Calculated properties

filled skutterudite Os4CaSb12 by MACE-MPA-0 (machine-learned potential) → V/N 24.3 Å3/atom
Sb2Te2S [R3m] by r2SCAN+rVV10 → V/N 29.6 Å3/atom
Cu2MgHfO4 [P-3m1] by HSE06 (remark: doubtful: the step to a band edge, which was taken from another method's bands, may not hold here) → calculated minimum direct band gap 0.647 eV
Ru2B3 [P63/mmc] by LDA (remark: doubtful: it includes the strain energy of another functional's geometry) → formation energy -0.33 eV atom⁻¹
SiSn [P63/mmc] by GFN1-xTB (tight binding) (remark: doubtful: it relaxed to a cell whose proportions differ from the given one's by over 8%) → V/N 18.6 Å3/atom
Rh3Hf [Pm-3m] by PBE → V/N 15.4 Å3/atom; vs experiment: volume 14.96 Å³/atom (diffraction)
W2S3Te [P3m1] by HSE06@PBE → calculated E_g 0.90 eV
LiNiO2 (lithium nickelate) [P-4m2] by PBEsol → density of electronic states g(E) within roughly 0.2 eV on either side of the Fermi level 0.611 states/eV per atom, electron spin polarization in an energy window around E_F -34.05 %, largest local spin magnetic moment μ_spin 0.385 μB
ScTaSbP [P-6m2] by PET-OMat-S (machine-learned potential) → formation energy -0.75 eV atom⁻¹
WTaSe4 [P-6m2], uniaxial ε_[11-20] = +2%, ε_⊥ = 0 by LDA → density of electronic states g(E) within roughly 0.2 eV on either side of the Fermi level 0.439 states/eV per atom
ScInN2 [Pna21] by PBEsol → d_max from In to its first coordination shell 2.178 Å
CrCoCa2O5 [Cc] by r2SCAN → magnetic moment per atom 0.00 μB per atom
SnCO4 [Cc], -1% biaxial strain in the (001) plane by PBEsol → V/N 11.7 Å3/atom
Ga7AlN8 [P3m1] by PBE (remark: doubtful: it includes the strain energy of another functional's geometry) → formation energy -0.60 eV atom⁻¹
Ga2CaAs2 [R-3m] by LDA → calculated E_g 0.00 eV
NiCoFe [Imm2], +0.5% strain applied along the [010] axis by PBEsol → magnetic moment per atom 1.59 μB per atom; vs experiment: unstrained Fe0.333Co0.333Ni0.333 (alloy, Fm-3m): saturation moment per atom 1.702 μB (5 K, SQUID magnetometry)